Computed values

Compound  Space group  Theory  Volume [Å³ per atom]  experiment
Ba3SnTe4  Pmm2  r²SCAN  42  -
LaNiBN  P4/nmm  GGA-PBEsol  13  volume = 13.29 Å³/atom (diffraction)
SrIrNiZn  R3m  SevenNet-0 (machine-learned potential)  20  -
CoSn4  P4/nbm  PET-OMat-S (machine-learned potential)  23  -